Computed values

α-quartz SiO2 (space group P3221), (0001) surface, 12.7 Å film / r2SCAN+D3(BJ) / computed minimum direct band gap: 4.538 eV; vs observed: bulk SiO2 (P42/mnm): optical gap = 8.75 eV (single crystal, 290 K, optical absorption threshold)
GeSSe (space group P3m1, No. 156), 2D form, 4 layers thick / PBEsol0 (remark: doubtful: the step to a band edge, which was taken from another method's bands, may not hold here) / computed minimum direct band gap: 1.309 eV
SnHfO₃ (tin hafnium oxide) (space group R3̄, No. 148) / rev-vdW-DF2 / computed minimum direct band gap: 3.274 eV
CsInTe₃ (cesium indium telluride) (space group P2₁/c, No. 14), (010) surface plane, t_film = 6.6 Å / HSE06@PBE / computed minimum direct band gap: 2.503 eV
BiSbN₂F₂ (space group C2/c, No. 15), 2D form, 2 layers thick / DFT (LDA) / computed minimum direct band gap: 1.890 eV
CdBrI (space group P3m1, No. 156) / PBE+D3(BJ) / computed minimum direct band gap: 2.176 eV
bismuth oxyselenide (space group I4/mmm, No. 139) / PBE0@PBE / computed minimum direct band gap: 2.780 eV
ordered In₀.₅Ga₀.₅Se (space group P3̄m1, No. 164) / HSE06@PBE / computed minimum direct band gap: 1.027 eV
MgO (space group Fm-3m), (001) surface, 4.3 Å film / HSE06@PBE / computed minimum direct band gap: 4.827 eV; vs observed: bulk MgO (Fm-3m): band gap = 7.8 eV
FeSi-type RuGe / hybrid DFT (HSE06) (remark: doubtful: the step to a band edge, which was taken from another method's bands, may not hold here) / computed minimum direct band gap: 0.658 eV; vs observed: band gap = 0.15 eV (B20 cubic, ceramic, electrical resistivity)
ordered GeSe₀.₅Te₀.₅ (space group Pmc2₁, No. 26), 2D form, layer number N = 1 / HSE06@PBE / computed minimum direct band gap: 1.225 eV
Cd3Zn2S3Se2 (space group R3m) / DFT-PBE / computed minimum direct band gap: 1.175 eV
Mg2ZnSTe2 (space group P3m1), (11-20) surface, 8.7 Å film / PBE+D3(BJ) / computed minimum direct band gap: 2.117 eV
PAsO₄ (space group Pnma, No. 62) / HSE06@PBE / computed minimum direct band gap: 6.357 eV
BiSbS₃ (space group R3m, No. 160) / DFT-PBE / computed minimum direct band gap: 0.387 eV
Sn₂GeSe₆ (space group C2/m, No. 12) / hybrid DFT (HSE06) (remark: doubtful: the step to a band edge, which was taken from another method's bands, may not hold here) / computed minimum direct band gap: 0.795 eV
InGaAlAs₃ (indium gallium aluminum arsenide) (space group P6₃mc, No. 186), (101̄0) surface plane, t_film = 3.5 Å / HSE06@PBE / computed minimum direct band gap: 2.302 eV
CdIn4As4S (space group R3m), (11-20) surface, 6.5 Å film / hybrid DFT (HSE06) / computed minimum direct band gap: 1.408 eV
HgCdSSe (space group R3m, No. 160) / HSE03 / computed minimum direct band gap: 0.597 eV
SnBeS₂ (tin beryllium sulfide) (space group Cm, No. 8) / HSE06@PBE / computed minimum direct band gap: 2.885 eV
Sr2TiSnO6 (space group I4/m), (100) surface, 8.4 Å film / HSEsol / computed minimum direct band gap: 3.929 eV
Ga₃AsP₂(100) surface (space group Cmc2₁, No. 36), t_film = 11.6 Å / HSE06@PBE / computed minimum direct band gap: 2.291 eV
GST-124 (space group R3m, No. 160) / RPBE / computed minimum direct band gap: 0.211 eV
HfSiC2 (space group P63mc) / DFT-PBEsol / computed minimum direct band gap: 1.006 eV
α-tin(II) oxide, 2D form, 2 layers thick / DFT (LDA) / computed minimum direct band gap: 2.054 eV; vs observed: bulk SnO (P4/nmm): smallest direct gap = 2.27 eV
ordered W₀.₅Mo₀.₅Te₂ (space group Pmma, No. 51) / HSE06@PBE / computed minimum direct band gap: 1.284 eV
wurtzite magnesium telluride(101̄0) surface, t_film = 4.0 Å / HSE06@PBE / computed minimum direct band gap: 3.672 eV; vs observed: bulk MgTe (β, wurtzite, P63mc): band gap = 3.49 eV (direct)
zinc monoxide (space group P4₂/mnm, No. 136) / HSE06@PBE / computed minimum direct band gap: 2.583 eV; vs observed: ZnO (hexagonal, P63mc): band gap = 3.3 eV
Al2PAs (space group P3m1) / HSE06@PBE / computed minimum direct band gap: 2.697 eV
antifluorite dilithium telluride(111) surface (space group Fm3̄m, No. 225), t_film = 11.2 Å / SCAN / computed minimum direct band gap: 3.672 eV
rhombohedral germanium(II) telluride(112̄0) surface, t_film = 6.2 Å / PBE0@PBE / computed minimum direct band gap: 1.563 eV
SnHgS₂ (tin mercury sulfide) (space group R3m, No. 160) / rSCAN / computed minimum direct band gap: 1.285 eV